MnCsBr₃ in P6₃/mmc, neutral missing Br atom, 30 atoms per supercell by HSE06 (remark: not the ground state) -> theoretical widest gap near the Fermi level 3.234 eV, net spin moment of the cell 29 μB, largest spin moment on one atom 4.458 μB
MgGeAs₂ in I4̄2d, Co-on-Ge substitution, 1 of 10 replaced by HSE06 (remark: doubtful: the run may have ended in a false, metastable or unconverged electronic or spin state) -> theoretical widest gap near the Fermi level 1.104 eV, net spin moment of the cell 1 μB, largest spin moment on one atom 2.011 μB
ZnCd₃Se₄ in Pmm2, Hg-on-Zn substitution, 1 of 4 replaced by HSE06 -> theoretical widest gap near the Fermi level 1.458 eV, theoretical gap between filled and empty levels 1.458 eV
Zn₂CdMg₂O₅ in I4̄m2, La-on-Mg substitution, 1 of 10 replaced by HSE06 -> theoretical widest gap near the Fermi level 2.485 eV, theoretical gap between filled and empty levels 0.000 eV
skutterudite IrP₃, Pb-on-P substitution, 1 of 24 replaced by HSE06 -> theoretical widest gap near the Fermi level 0.330 eV, theoretical gap between filled and empty levels 0.000 eV
SnGeSi₄ in I4̄m2 by r2SCAN -> theoretical widest gap near the Fermi level 0.455 eV, theoretical gap between filled and empty levels 0.455 eV
Ge₁₅SbSi₃₂ in P3m1 by r2SCAN -> theoretical widest gap near the Fermi level 0.431 eV, theoretical gap between filled and empty levels 0.000 eV
BiTe₂ in C2/m by HISS -> theoretical widest gap near the Fermi level 1.038 eV, theoretical gap between filled and empty levels 1.038 eV
Ca₂SCl₂ in R3̄m by rev-vdW-DF2 -> theoretical widest gap near the Fermi level 3.615 eV, theoretical gap between filled and empty levels 3.615 eV
AuLa₂LiO₂Te₂ in P4̄m2, neutral Au on the Te site, 32 atoms per supercell by r2SCAN+D3(BJ) -> theoretical widest gap near the Fermi level 0.429 eV, theoretical gap between filled and empty levels 0.000 eV
SrGe₂O₅ in P1̄, Al-on-Ge substitution (site 1 of 3), 1 of 8 replaced by r2SCAN -> theoretical widest gap near the Fermi level 3.195 eV, theoretical gap between filled and empty levels 0.000 eV
melilite-type MgSr₂Si₂O₇, Au-on-Mg substitution, 1 of 4 replaced by LDA -> theoretical widest gap near the Fermi level 2.799 eV, theoretical gap between filled and empty levels 0.294 eV [observed: undoped MgSr2Si2O7 (P-421m): optical gap 7.0 eV (roughly, between 10 K and room temperature, from the excitation spectra of Eu²⁺)]
HfGeN₂O in Cm, C-on-N substitution (next to 2 Ge and 1 Hf), 1 of 14 replaced by DD-r2SCANH -> theoretical widest gap near the Fermi level 4.027 eV, theoretical gap between filled and empty levels 4.027 eV, net spin moment of the cell 1 μB, largest spin moment on one atom 0.571 μB
CuCrGeS4 in C2/m, neutral S-on-Ge antisite, 28-atom cell by PBEsol (remark: doubtful: it relaxed to a cell whose proportions differ from the given one's by over 8%) -> theoretical widest gap near the Fermi level 0.215 eV, theoretical gap between filled and empty levels 0.215 eV
LiSc2BiO6 in R3, Sb substituting for Bi, 25% Sb by HSE06 -> theoretical widest gap near the Fermi level 3.924 eV, theoretical gap between filled and empty levels 3.924 eV
Ruddlesden-Popper Ba2SnO4 in I4/mmm, Ni substituting for Sn, 1 in 5 by LDA -> theoretical widest gap near the Fermi level 1.554 eV, theoretical gap between filled and empty levels 0.978 eV
MnRbCl₂Br in I4/mcm, neutral missing Cl atom, 30 atoms per supercell by HSE06 -> theoretical widest gap near the Fermi level 4.237 eV, theoretical gap between filled and empty levels 0.000 eV
wolframite-type NbScO₄ by TASK -> theoretical widest gap near the Fermi level 4.414 eV, theoretical gap between filled and empty levels 4.414 eV [observed: band gap 4.8 eV (monoclinic wolframite-type, powder, UV-vis diffuse reflectance)]
Au₂BaGeTe₄ in I222, Si-on-Ge substitution, 1 of 4 replaced by PBE0 -> theoretical widest gap near the Fermi level 1.110 eV, theoretical gap between filled and empty levels 1.110 eV
InGa3Al2As6 in P1, neutral Al vacancy, 36-atom cell by SG4 -> theoretical widest gap near the Fermi level 0.643 eV, theoretical gap between filled and empty levels 0.000 eV
CdPb₃S₂Se₂ in R3m by vdW-DF -> theoretical widest gap near the Fermi level 0.784 eV, theoretical gap between filled and empty levels 0.784 eV
SiO2 in C2/m, Pd substituting for Si (site 1 of 2), 1 in 12 by TM -> theoretical widest gap near the Fermi level 2.753 eV, theoretical gap between filled and empty levels 0.574 eV [observed: undoped SiO2 (amorphous, fused silica): band gap 9.0 eV (298 K)]
kesterite SnZnCu₂Se₄, Cr-on-Sn substitution, doped with 20% chromium by HSE06 -> theoretical widest gap near the Fermi level 0.520 eV, theoretical gap between filled and empty levels 0.520 eV, net spin moment of the cell 2 μB, largest spin moment on one atom 3.088 μB [observed: undoped SnZnCu2Se4 (I-4): band gap 0.98 eV (powder, diffuse reflectance)]
AgLaGeTe₃ in P2₁/m, Sb-on-Te substitution (next to 3 Ge and 2 La), 1 of 12 replaced by HSEsol -> theoretical widest gap near the Fermi level 0.579 eV, theoretical gap between filled and empty levels 0.063 eV, net spin moment of the cell 1 μB, largest spin moment on one atom 0.229 μB